Simulation summary

r2SCAN run on Ca2Pb3As3O12Cl in No. 176 finished: V/N = 15.3 Å3/atom [measured: volume 15.23 Å³/atom (diffraction)]
r2SCAN run on CuGe3As4 in Pmn21 finished: V/N = 22.6 Å3/atom
HSE06 run on Hf2VSi2Ge in No. 65 finished: V/N = 16.3 Å3/atom
MACE-MPA-0 (machine-learned potential) run on Sc2W2C3 in No. 12 finished: V/N = 13.1 Å3/atom
SevenNet-0 (machine-learned potential) run on Y4ON in No. 22 finished: V/N = 20.3 Å3/atom
PET-OMat-S (machine-learned potential) run on Fe2PdMn2Co4 in C2/m finished: V/N = 11.5 Å3/atom
PBEsol run on BaCaTe2 in No. 166 finished: V/N = 36.3 Å3/atom
PBEsol run on Sr4Ca3Zn2 in C2/m finished: V/N = 39.4 Å3/atom
r2SCAN run on Co2ZnSn4 in R-3m finished: V/N = 19.1 Å3/atom
PBEsol run on MoGaO4 in No. 109 finished: V/N = 10.6 Å3/atom
PBEsol run on Sc3O in No. 182 finished: V/N = 17.3 Å3/atom
r2SCAN run on Mn4Co3Ni in No. 42 finished: V/N = 10.1 Å3/atom
SevenNet-0 (machine-learned potential) run on Cr3C2 in No. 63 finished: V/N = 9.0 Å3/atom [measured: Cr3C2 (Pnma): volume 9.02 Å³/atom (diffraction)]
PBEsol run on In9GaSn2 in No. 47 finished: V/N = 25.1 Å3/atom
HSE06+D3 run on Zr2N2BrI in No. 25 finished: V/N = 23.3 Å3/atom
PET-OMat-S (machine-learned potential) run on NbVMo2Pt8 in Fmmm finished: V/N = 15.4 Å3/atom
PBEsol run on Li4SnPbI8 in No. 2 finished: V/N = 33.2 Å3/atom
PBEsol run on Ag2HgSiS3Te in No. 8 finished: V/N = 23.5 Å3/atom
r2SCAN+D3(BJ)-ATM run on CuBO2 in No. 122 finished: V/N = 8.0 Å3/atom
PBEsol run on CuHg2BS4 in No. 82 finished: V/N = 18.7 Å3/atom
MACE-MPA-0+D3(BJ) (machine-learned potential) run on Ca3Ga2P4 in No. 15 finished: V/N = 21.6 Å3/atom
r2SCAN+rVV10 run on Sc2Se2Te in Cm finished: V/N = 25.8 Å3/atom
HSE06 run on TaV2Ir3Rh3Co3 in No. 2 finished: V/N = 12.9 Å3/atom
PET-OMat-S (machine-learned potential) run on Al2SiS in No. 122 finished: V/N = 22.0 Å3/atom